Computed values

Formula, Symmetry, Theory, Volume [A^3/atom], observed
PaO2Cl, No. 164, DFT-r2SCAN, 16.8, -
Ba2CaMoO6, No. 225, DFT-r2SCAN, 14.8, volume 14.71 Å³/atom (diffraction)
NHS2F6, No. 1, rev-vdW-DF2, 14.8, -
CdSnSeBr2, No. 62, r2SCAN+rVV10, 29.2, -
Tl3PS6, No. 5, DFT-r2SCAN, 27.7, -
Cs2MnBr5, No. 107, r2SCAN+U+rVV10, 37.4, -
Li2NiF4, P2, DFT-r2SCAN, 9.9, -
Cd3MnSe4, No. 121, DFT-r2SCAN, 27.9, -
trigonal Se, P3221, DFT-PBE, 29.9, volume 27.26 Å³/atom (diffraction)
Cs2NaFeAs2, No. 72, DFT-r2SCAN, 30.6, -
Ni2PtZn5, No. 139, DFT-r2SCAN, 12.8, -
LiEuAs, No. 189, DFT-r2SCAN, 22.5, -
Ni4Ga5, No. 166, DFT-PBE, 13.4, -
VMnIrGa, Imm2, DFT-r2SCAN, 13.8, -
PbSb(BF4)F6, No. 1, r2SCAN+rVV10, 13.8, -
Cs2GeI6, Fm-3m, DFT-HSE06, 45.4, -
LaSbTe, No. 62, DFT-PBE, 31.9, -
"iron(II,III) oxide (Fe3O4)", No. 12, DFT-HSE06, 10.7, "Fe3O4 (Fd-3m): volume 10.54 Å³/atom (12 K, diffraction)"
CrRuCl6, No. 162, r2SCAN+U, 25.6, -
Li3Ni2F9, No. 1, r2SCAN+U, 9.8, -
CaMn4O8, No. 8, r2SCAN+U, 11.1, -
LiSnTa2S4, No. 164, r2SCAN+rVV10, 17.9, -
K2CaBeF6, No. 225, DFT-PBE, 13.4, -
In2SnTe, No. 122, HSE06+D3, 34.6, -